Computed values

Calculations on Sn5Si3 (P-4m2) (+3.38% shear strain between [110] and [001]) with GFN1-xTB (tight binding) yield an energy relative to the unstrained structure of 2.396 meV atom⁻¹ and a shearing stress of 0.847 GPa.
With GLLB-SC, we obtain for InAuGeSe2S2 (C2, #5) (+0.8% uniaxial strain along [100]) an electron band mass of 0.16 m0.
With vdW-DF, we obtain for RuTi3 (Fm-3m, #225) (remark: doubtful: it includes the strain energy of another functional's geometry) a relative energy E_rel (reference: Immm structure) of 102.1 meV atom⁻¹.
Calculations on BaLaTi2O6 (P4/mmm) with PBEsol yield a volume of 12 Å³ per atom.
With WC, we obtain for HfScAs (P4/nmm, #129) a N(E) within ~0.2 eV of EF of 0.831 states/eV per atom.
Calculations on AgK2Rb3Sb2 (R-3m, #166) with r2SCAN+SOC yield a hole effective mass mh* harmonically averaged over directions of 0.956 m0.
With PBEsol, we obtain for Sr5N2Se2 (C2/m, #12) (-1.5% biaxial strain in the (001) plane) a calculated direct gap Eg,dir of 0.861 eV.
Calculations on Co8W3Ti (P-4m2, #115) with HSE06 yield a calculated VBM–CBM gap of 0.0 eV.
Calculations on InSb3S2Te4 (Pm, #6) (-2% biaxial strain in the (001) plane) with r2SCAN+D3(BJ) yield a volume of 29 Å³ per atom.
Calculations on CdSnSeTe (P63mc) with LC-ωPBE yield a calculated VBM–CBM gap of 4.6 eV.
Calculations on CuAgPdSe4 (Imma, #74) with BEEF-vdW yield a formation energy from the elements of -0.1 eV atom⁻¹.
Calculations on PbFeBa2O6 (Fm-3m, #225) (at 9 GPa) with HSE06 (remark: not the ground state) yield a magnetic moment per atom of 0.4 μB/atom.
Experimentally, unstrained Pt3V (I4/mmm) has a saturation moment per atom of 0.025 μB (4.2 K, high-field magnetization to 150 kOe). With r2SCAN, we obtain for TiAl3-type Pt3V (-3% uniaxial strain along [001], other dimensions held) a magnetic moment per atom of 0.2 μB/atom.
With r2SCAN, we obtain for PtCdF6 (P-31c, #163) (on the lattice of ZnPtF6) (remark: doubtful) a hole effective mass mh* harmonically averaged over directions of 4.940 m0.
With PBEsol+U, we obtain for Fe2Ba2O5 (P4/mmm, #123) (spins parallel) a magnetic moment per atom of 1.1 μB/atom.
With SevenNet-l3i5 (machine-learned potential), we obtain for Zn3MgS2Se2 (R3m, #160) an elastic stiffness constant C44 of 17.11 GPa, a Poisson's ratio (Voigt–Reuss–Hill average) of 0.341, a speed of sound (longitudinal, polycrystalline) of 4.669 km s⁻¹, a transverse acoustic velocity vT in polycrystalline form of 2.291 km s⁻¹ and an elastic Debye temperature θD of 270.8 K.
Calculations on PtCu (Pm-3m) with PET-OMat-S (machine-learned potential) yield a volume of 14 Å³ per atom.
With rVV10, we obtain for Co3Cr5 (Cmmm, #65) (remark: doubtful) a magnetic moment per atom of 0.2 μB/atom.
With PBEsol+DMFT, we obtain for Co3Ni3Pt2 (Pmmm) a max. long-lived d moment (PM state) of 1.242 Bohr magnetons, a largest instantaneous d-shell magnetic moment of 1.767 Bohr magnetons and an effective mass enhancement of 2.665.
With PBEsol, we obtain for Zn4PtSr (P-6m2, #187) a volume of 18 Å³ per atom.
With HSE06, we obtain for Pb4Fe (P4/mcc, #124) (on the lattice of FeSn4) (remark: doubtful) a bulk modulus K of 107 GPa.
Calculations on Au2GeS3 (Imm2) with PBEsol yield a crystal density of 7.198 g/cm³, an average nearest-neighbour interatomic distance of 2.329 angstrom, a cell parameter a of 4.044 angstrom, a cell length b of 11.46 angstrom, a lattice constant c of 5.603 angstrom and an average nearest-neighbor distance at the 4-coordinate Au site of 2.470 angstrom.
Calculations on C16H4F6P2Te2 (P-1, #2) with r2SCAN+rVV10 yield a calculated direct gap Eg,dir of 1.276 eV.
Calculations on CdAgTlS2 (P2/c, #13) with r2SCAN yield an electron band mass of 0.42 m0.
Calculations on ZnHg3Te4 (Pc, #7) with mBJ yield a hole effective mass mh* harmonically averaged over directions of 0.118 m0.
With MACE-MPA-0 (machine-learned potential), we obtain for Ni6VSi (P4/mmm, #123) (+1.6% uniaxial strain along [100]) a volume of 11 Å³ per atom.
With HSE06+BSE, we obtain for BiSrK (P4/nmm, #129) an optical transition energy (median) of 2.690 eV.
With r2SCAN-L, we obtain for CrMnF6 (R-3, #148) (remark: doubtful: it includes the strain energy of another functional's geometry) a formation energy from the elements of -2.7 eV atom⁻¹.
With SevenNet-l3i5 (machine-learned potential), we obtain for Pt3PdGe8 (Pm-3m, #221) a volume of 18 Å³ per atom.
With HLE17, we obtain for Sb3P5O14 (P-1, #2) a calculated VBM–CBM gap of 2.8 eV.
With PBEsol, we obtain for CaNi4O8 (R-3m) a formation energy from the elements of -1.2 eV atom⁻¹.
With rVV10, we obtain for ZnCdMg2S4 (Cm, #8) (remark: doubtful: it includes the strain energy of another functional's geometry) a formation energy from the elements of -1.2 eV atom⁻¹.